Benchmark for A15 Mo3Ga (Pm-3n)

### Volume
| source | value | notes |
|---|---|---|
| RPBE | 15.53 Å³/atom | calculated |
| revPBE | 15.46 Å³/atom | calculated |
| vdW-DF2 | 16.33 Å³/atom | calculated |
| LDA | 14.51 Å³/atom | calculated |
| PET-OMat-S (machine-learned potential) | 15.24 Å³/atom | calculated |
| r2SCAN+D4 | 14.95 Å³/atom | calculated |
| PBE | 15.3 Å³/atom | calculated |
| PBE+D3 | 14.83 Å³/atom | calculated |
| HSE06 | 14.84 Å³/atom | calculated |
| r2SCAN0 | 14.74 Å³/atom | calculated |
| PET-OMAD-S (machine-learned potential) | 14.8 Å³/atom | calculated |
| PBE0 | 14.85 Å³/atom | calculated |
| PBEsol | 14.84 Å³/atom | calculated |
| r2SCAN | 15.06 Å³/atom | calculated |
| experiment | 15.05 Å³/atom | 2 K, diffraction |
| experiment | 15.06 Å³/atom | 65 K, diffraction |
| experiment | 15.05 Å³/atom | 45 K, diffraction |
| experiment | 15.06 Å³/atom | 40 K, diffraction |

### Superconducting temperature
| source | value | notes |
|---|---|---|
| r2SCAN | 0.68 K | calculated |
| isotropic Eliashberg theory in PBEsol | 0.5 K | calculated |
| r2SCAN, by McMillan's formula | 0.75 K | calculated |
| r2SCAN, by Allen and Dynes formula | 0.76 K | calculated |
| anisotropic Eliashberg theory in PBEsol | 0.6 K | calculated |
| experiment | 0.76 K | A15 |
| experiment | 0.78 K | A15 |

### Band gap
| source | value | notes |
|---|---|---|
| SCAN | 0.00 eV | calculated |
| LAK | 0.00 eV | calculated |
| WC | 0.00 eV | calculated |
| PBEsol+SOC | 0.00 eV | calculated |
| BLYP | 0.00 eV | calculated |
| HSEsol | 0.00 eV | calculated |
| PBEsol | 0.00 eV | calculated |
| HSE06 | 0.00 eV | calculated |
| LDA | 0.00 eV | calculated |
| r2SCAN | 0.00 eV | calculated |
| OFR2 | 0.00 eV | calculated |
| PBE | 0.00 eV | calculated |
| LDA (VWN) | 0.00 eV | calculated |
| vdW-DF2 | 0.00 eV | calculated |
| experiment | 0 eV | a metal, no gap |

### Lattice constant a
| source | value | notes |
|---|---|---|
| PBEsol | 4.914 Å | calculated |
| LAK | 5.003 Å | calculated |
| PBE | 4.964 Å | calculated |
| LDA | 4.879 Å | calculated |
| vdW-DF2 | 5.074 Å | calculated |
| r2SCANh | 4.924 Å | calculated |
| r2SCAN | 4.942 Å | calculated |
| revPBE | 4.983 Å | calculated |
| HSE06 | 4.908 Å | calculated |
| PBE0 | 4.916 Å | calculated |
| PBE+D3 | 4.914 Å | calculated |
| optB88-vdW | 4.966 Å | calculated |
| MS2 | 4.925 Å | calculated |
| HSEsol | 4.883 Å | calculated |
| experiment | 4.944 Å | A15 |
| experiment | 4.939 Å | 30 K, diffraction |

### Formation energy
| source | value | notes |
|---|---|---|
| optB88-vdW | -0.132 eV/atom | calculated |
| r2SCAN | -0.188 eV/atom | calculated |
| LDA | -0.211 eV/atom | calculated |
| r2SCAN+D4 | -0.2 eV/atom | calculated |
| r2SCAN0 | -0.197 eV/atom | calculated |
| HSE06 | -0.179 eV/atom | calculated |
| SCAN | -0.197 eV/atom | calculated |
| r2SCAN+rVV10 | -0.196 eV/atom | calculated |
| PBEsol | -0.197 eV/atom | calculated |
| BLYP | -0.08 eV/atom | calculated |
| rev-vdW-DF2 | -0.151 eV/atom | calculated |
| BEEF-vdW, with its ensemble's spread | -0.145 eV/atom | calculated |
| PBE | -0.162 eV/atom | calculated |
| revTPSS | -0.217 eV/atom | calculated |
| experiment | -66.4 kJ/mol, or -0.172 eV/atom | formation enthalpy, powder, high-temperature direct synthesis calorimetry |